DFT results

We ran r2SCAN meta-GGA on a neutral vacancy on the oxygen sublattice in Ti3Fe7O15 (Cc) (O-rich growth conditions) and found that its ΔE_f is 4.37 eV.
We ran G0W0 with spin-orbit coupling on wurtzite-derived MoZn3N4 and found that its calculated E_g is 3.33 eV.
We ran r2SCAN+U on V2SiO4 (Pnma) and found that its formation energy per atom is -2.58 eV atom⁻¹.
When Cd2KGe2 (I4/mmm) (face: (0 0 1)) is calculated with r2SCAN meta-GGA, the minimum surface energy among terminations of the (001) plane is 0.35 J/m² and the work function of the most stable (001) termination is 1.91 eV.
When Y3Te2 (P-3m1) is calculated with r2SCAN+rVV10, the cell volume per atom is 30.7 Å3/atom.
We ran r2SCAN meta-GGA on LaCu3Al2 (Cmmm) and found that its charge-current spin polarization P_j (majority spin positive) is 0.00 %, its smallest principal value of the plasma frequency tensor is 4.60 eV, its largest principal plasma frequency is 5.41 eV, its ρλ figure of merit is 13.1 10⁻¹⁶ Ω m², its resistivity–mean free path product along the most favorable axis is 10.9 10⁻¹⁶ Ω m² and its product of bulk resistivity and mean free path along the least favourable axis is 14.6 10⁻¹⁶ Ω m².
We ran r2SCAN+rVV10 on ZnCdGe2P4 (I-4) and found that its cell volume per atom is 20.9 Å3/atom.
We ran r2SCAN meta-GGA on Al6Sr2O11(031) (Pnnm) (remark: may be polar) and found that its surface energy per unit area is 1.86 J/m².
When Bi2CaO6(11-21) (P-31m) is calculated with r2SCAN meta-GGA, the surface energy per unit area is 0.78 J/m².
We ran r2SCAN meta-GGA on the (20-1) surface of V5Se8 (C2/m) and found that its ΔE_ads of undissociated N2 at the r²SCAN level is -0.91 eV.
When InHgAsSe (R3m) is calculated with HSE06 hybrid DFT, the valence band complexity factor N_v*K* from HSE06 is 1.0, the m_h* in the lightest direction (HSE06) is 0.26 m0, the largest principal hole effective mass (HSE06) is 0.88 m0, the smallest HSE06 direct gap between the top two valence bands near the band edge is 0.09 eV, the assured N_v*K* for holes (HSE06) is 1.0 and the assured DOS mass m_d* for holes from HSE06 is 0.33 m0.
We ran r2SCAN meta-GGA on BeRh2V(110) (Fm-3m) and found that its surface energy per unit area is 2.15 J/m².
We ran r2SCAN+rVV10 on Sc4As3S (Cmmm) and found that its theoretical density is 4.62 g cm⁻³, its decomposition energy (negative if stable) is 3 meV atom⁻¹, its cohesive energy per atom is 5.41 eV atom⁻¹ and its Fermi-level density of states is 0.23 per eV per atom.
We ran derived from a search for surface states (r2SCAN+rVV10) on Zn4Te3S (Pmm2) (remark: may differ on a face or cut of like energy) and found that its fraction of the bulk semilocal band gap retained at the surface is 100 %.
We ran r2SCAN+rVV10 on Cd2AuGaSe2S2 (Cm) and found that its theoretical density is 6.17 g cm⁻³, its decomposition energy (negative if stable) is 146 meV atom⁻¹ and its cohesive energy per atom is 3.14 eV atom⁻¹.
We ran r2SCANh on pyrite-type SnO2 (Pa-3) and found that its calculated E_g^dir is 2.67 eV, its theoretical density is 7.63 g cm⁻³ and its decomposition energy (negative if stable) is 104 meV atom⁻¹. In experiments on SnO2 (rutile, P42/mnm), the band gap is 3.8 eV (powder, UV-vis-NIR diffuse reflectance) and the density is 6.85 g/cm³.
When Ba3MoO6 (P21/c) is calculated with an optimally tuned hybrid with spin-orbit coupling, the calculated E_g is 3.94 eV.
We ran a hydrogen-like model (on r2SCAN+rVV10's band mass) on interstitial Na in AgCuIn2Te2Se2 (C2) (remark: a hydrogen-like estimate) and found that its donor ionisation energy (E_C − E_D) is 0.01 eV and its deepest defect level measured from the nearest band edge is 0.01 eV.
We ran r2SCAN+rVV10 on the (001) surface of HfNbB2 (Amm2) and found that its surface energy per unit area is 2.86 J/m².
We ran r2SCAN+U on Mo7Cr8FeF48 (R-3) and found that its bulk modulus B_0 is 33 GPa.
We ran r2SCAN+D4 on As2TeS6(401) (C2/m) and found that its surface energy per unit area is 0.24 J/m².
When ilmenite BiNaO3(0001) is calculated with r2SCAN+rVV10, the surface energy per unit area is 0.45 J/m².
When AuTa5(010) (Cmmm) is calculated with DFT (PBEsol), the surface energy per unit area is 2.33 J/m².
We ran r2SCAN meta-GGA on CsAsSe2(11-2) (P2_1/c) and found that its surface energy per unit area is 0.19 J/m².
We ran r2SCAN+rVV10 on Au4NaK2 (R-3m) and found that its formation energy per atom is -0.19 eV atom⁻¹.
When oxygen in an interstitial position in Rh2Ti2Sc (I4/mmm) is calculated with r2SCAN meta-GGA, the binding energy for single-O insertion is 4.35 eV, the volume change on inserting one O atom is -6.9 Å^3 and the Δμ_tot of the cell upon incorporation of a single O atom is 0.00 Bohr magnetons.
We ran HSE06 with spin-orbit coupling where it matters, over all directions on Ba3Sb2O8 (R-3m) and found that its average electron effective mass is 0.43 m0.
When ZnGaAsS (R3m) is calculated with r2SCAN+rVV10, the bulk modulus B_0 is 76 GPa.
We ran r2SCAN+rVV10 on OsZrH3 (Cmcm) and found that its formation energy per atom is -0.39 eV atom⁻¹.
When SnGeTe2 (Pm) is calculated with r2SCAN+rVV10, the bulk modulus B_0 is 35 GPa.
We ran r2SCAN meta-GGA on Co3FeB4(012) (Pm) and found that its oxygen adsorption energy calculated with the r²SCAN functional is -0.759 eV.
We ran r2SCAN+rVV10 on the (001) surface of Sn2(BF4)F3 (Pnma) and found that its surface energy per unit area is 0.17 J/m².